At the r2SCAN+rVV10 level, CuC4N10H10Cl2 in P-1 shows a volume of 9.9 Å³/atom. As measured, CuC4N10H10Cl2 (P-1) has a volume of 10.47 Å³/atom (295 K, diffraction). According to r2SCAN, Ca2MgAu2Ga3 in #8 has a volume of 20.5 Å³/atom. At the r2SCAN level, RbKF2 in R-3m shows a volume of 20.5 Å³/atom. At the r2SCAN level, Sr2Pd3GeSb4 in #115 shows a volume of 24.3 Å³/atom. At the r2SCAN level, LaNiIrGa2 in I-4m2 shows a volume of 18.2 Å³/atom. At the r2SCAN level, Sr2Ni4InSn3 in #115 shows a volume of 20.8 Å³/atom. According to r2SCAN, CsFe(CN)3 in #225 has a volume of 15.5 Å³/atom. According to r2SCAN, Ca6Zn2O in #14 has a volume of 27.4 Å³/atom. According to r2SCAN, CrFe14Si in #65 has a volume of 11.7 Å³/atom. At the r2SCAN+U level, NaGdCoWO6 in #4 shows a volume of 11.7 Å³/atom. At the r2SCAN level, Sr3Mg7Au4 in C2/m shows a volume of 24.5 Å³/atom. According to r2SCAN, MnPd3Zn2 in #65 has a volume of 14.2 Å³/atom.